Computed values

TiZrN₂ in P6̄m2, Hf_Ti, 11.1% Hf substitution
functional: DFT-PBEsol
cell length a: 3.057 Å
c-axis lattice parameter: 5.276 Å
average nearest-neighbor distance at the 6-coordinate dopant site: 2.200 Å
relative change in mean atomic volume: 1.185 %

WGeSi in I4mm, Cu substituting for Si, 1 in 9
functional: DFT-PBEsol
cell length a: 3.248 Å
c-axis lattice parameter: 8.063 Å
average nearest-neighbor distance at the 10-coordinate dopant site: 2.659 Å
relative change in mean atomic volume: 0.060 %

Ru₂LaSi₂ in I4/mmm, Ag_Ru, on 1 of 10 sublattice sites
functional: DFT-PBE
cell length a: 4.222 Å
c-axis lattice parameter: 10.12 Å
average nearest-neighbor distance at the 4-coordinate dopant site: 2.545 Å
relative change in mean atomic volume: 0.534 %

SnZrS₂Se₂ in P2/m, Bi_Se, on 1 of 8 sublattice sites
functional: r2SCAN+D3(BJ)
cell length a: 5.954 Å
unit-cell edge length b: 3.717 Å
c-axis lattice parameter: 6.776 Å
average nearest-neighbor distance at the 3-coordinate dopant site: 3.066 Å
relative change in mean atomic volume: 0.803 %

GaBN₂ in R3m
functional: DFT-PBEsol
cell length a: 2.881 Å
c-axis lattice parameter: 14.29 Å
crystal density: 5.265 g/cm^3
⟨d_NN⟩: 1.649 Å
mean nearest-neighbour (NN) distance of gallium for a coordination number of 4: 1.873 Å

ZnHg₂Cd₅Se₈ in Cm, I_Se (site 2 of 8), 12.5% I substitution
functional: DFT-PBEsol
cell length a: 16.08 Å
unit-cell edge length b: 4.342 Å
c-axis lattice parameter: 15.09 Å
average nearest-neighbor distance at the 4-coordinate dopant site: 3.039 Å
relative change in mean atomic volume: 5.309 %

niobium disulfide in P6₃/mmc
functional: PBE+D3(BJ)
cell length a: 3.304 Å
c-axis lattice parameter: 11.52 Å
crystal density: 4.787 g/cm^3
⟨d_NN⟩: 2.466 Å
average spacing between neighboring layers: 5.761 Å
observed: a = 3.33, c = 11.95 Å (X-ray diffraction), density 4.41 g/cm³ (hexagonal)

NbTaC in C2/m, F_C, 1-in-8 doping, with +1.5% equibiaxial strain parallel to (112̄0)
functional: DFT-PBE
cell length a: 5.505 Å
unit-cell edge length b: 3.104 Å
c-axis lattice parameter: 10.09 Å
average nearest-neighbor distance at the 6-coordinate dopant site: 2.341 Å
relative change in mean atomic volume: 0.013 %

ZnMgO₂ in P3m1, F_O (next to 3 Mg and 1 Zn), on 1 of 18 sublattice sites
functional: DFT-PBE
cell length a: 3.318 Å
c-axis lattice parameter: 5.234 Å
average nearest-neighbor distance at the 4-coordinate dopant site: 2.187 Å
relative change in mean atomic volume: 1.788 %

cobalt disilicide in I4/mmm, Al_Si, 1-in-16 doping, with -1.2% equibiaxial strain parallel to (001)
functional: DFT-PBE
cell length a: 3.743 Å
c-axis lattice parameter: 5.489 Å
average nearest-neighbor distance at the 4-coordinate dopant site: 2.373 Å
relative change in mean atomic volume: 0.862 %

SnSi4 in C2/m
functional: DFT-PBE
cell length a: 6.976 Å
unit-cell edge length b: 4.029 Å
c-axis lattice parameter: 16.68 Å

W2MoSi6 in Immm
functional: DFT-PBE
cell length a: 3.225 Å
unit-cell edge length b: 7.868 Å
c-axis lattice parameter: 9.679 Å
crystal density: 8.548 g/cm^3
⟨d_NN⟩: 2.608 Å
shortest nearest-neighbor distance: 2.597 Å

R-niobium(V) oxide
functional: DFT-r2SCAN
cell length a: 12.90 Å
unit-cell edge length b: 3.823 Å
c-axis lattice parameter: 3.976 Å
crystal density: 4.501 g/cm^3
⟨d_NN⟩: 1.857 Å
conventional unit cell angle β: 90.71 degrees
observed: Nb2O5 (phase not stated): density 4.6 g/cm³ (given as specific gravity)

aluminum antimonide, (110)-oriented film, ~13 Å thick
functional: DFT-PBEsol
cell length a: 4.361 Å
unit-cell edge length b: 6.168 Å
⟨d_NN⟩: 2.661 Å
z_max − z_min of the atomic positions: 11.46 Å

antimony sulfide in Pnma, P_S (2-fold site), 8.33% P substitution
functional: PBE+D3(BJ)
cell length a: 11.29 Å
unit-cell edge length b: 3.835 Å
c-axis lattice parameter: 10.70 Å
average nearest-neighbor distance at the 2-coordinate dopant site: 2.605 Å
relative change in mean atomic volume: -1.125 %

MoTi₃Si₈ in C222
functional: DFT-PBEsol
cell length a: 4.721 Å
unit-cell edge length b: 8.158 Å
c-axis lattice parameter: 8.488 Å